First-principles data

We ran r2SCAN meta-GGA on ScGa2RhO6 (space group P2_1/m, no. 11) and found that its atomic volume is 11.4 Å³ per atom.
We ran r2SCAN+rVV10 on Mg5Pd5Sb (space group P3m1) and found that its atomic volume is 16.9 Å³ per atom.
We ran r2SCAN meta-GGA on Dy2Pt2In (space group P4/mbm) and found that its atomic volume is 21.7 Å³ per atom.
When fayalite (iron orthosilicate) is calculated with r2SCAN+U, the atomic volume is 11.1 Å³ per atom. In the lab, it shows a volume of 10.96 Å³/atom (296 K, diffraction).
When Nb6AuIn (space group Pm-3) is calculated with r2SCAN meta-GGA, the atomic volume is 18.2 Å³ per atom.
When WP (space group P-6m2) is calculated with r2SCAN meta-GGA, the atomic volume is 14.4 Å³ per atom. Experiment gives WP (Pnma) a volume of 14.39 Å³/atom (diffraction).
We ran r2SCAN meta-GGA on PbLa3TbSi3O13 (space group P6_3, no. 173) and found that its atomic volume is 13.8 Å³ per atom.
We ran r2SCAN+U on Cs3NiO2(O2) (space group P2_1/c, no. 14) and found that its atomic volume is 25.6 Å³ per atom.
When Ba3SrBi3 (space group R3c, no. 161) is calculated with r2SCAN+rVV10, the atomic volume is 41.0 Å³ per atom.
When CoMn2N3 (space group Imm2, no. 44) is calculated with r2SCAN meta-GGA, the atomic volume is 10.6 Å³ per atom.
When V2CCl2 (space group P-3m1, no. 164) is calculated with r2SCAN meta-GGA, the atomic volume is 15.2 Å³ per atom.
We ran r2SCAN+rVV10 on K2In2BiSb (space group Cm, no. 8) and found that its atomic volume is 33.5 Å³ per atom.